formula	space group	experiment	method	cell volume per atom [Å3/atom]
hexagonal Al$_3$TiSc$_2$	P6$_3$/mmc, No. 194	-	r2SCAN meta-GGA	19
monoclinic NaSCN·2H$_2$O	C2/c, No. 15	volume = 12.47 Å³/atom (diffraction)	r2SCAN+rVV10	12
Sr2AlSnS5	Cmc21	-	r2SCAN meta-GGA	24
Sr3MnSb2O9	P-3m1	-	r2SCAN+U	13
brownmillerite GaMnCa$_2$O$_5$	Pnma, No. 62	-	r2SCAN+U	12
CaPd2As	Pnma	-	r2SCAN meta-GGA	19
hexagonal FeAs	P6$_3$/mmc, No. 194	FeAs (Pnma): volume = 13.82 Å³/atom (diffraction)	r2SCAN meta-GGA	15
orthorhombic SnIn$_2$Pd$_3$Y$_3$	Amm2, No. 38	-	r2SCAN meta-GGA	22
V7Fe	I4/mmm	-	r2SCAN meta-GGA	13
Ti2Pd3Au2	C2/m	-	r2SCAN meta-GGA	16
monoclinic PdCoNa$_2$O$_4$	P2/m, No. 10	-	r2SCAN+U	10
rhombohedral AlV$_8$Ta$_3$	R3m, No. 160	-	r2SCAN meta-GGA	15
orthorhombic Ag$_8$SiS$_6$	Pmn2$_1$, No. 31	Ag8SiS6 (Pna21): volume = 19.59 Å³/atom (diffraction)	r2SCAN meta-GGA	20
tetragonal In$_3$Ca$_4$Ge	P4/mmm, No. 123	-	r2SCAN meta-GGA	27
cubic NbRuBa$_2$O$_6$	Fm$\bar{3}$m, No. 225	-	r2SCAN meta-GGA	13
monoclinic MnMg$_2$SbO$_6$	P2$_1$/m, No. 11	-	r2SCAN+U	10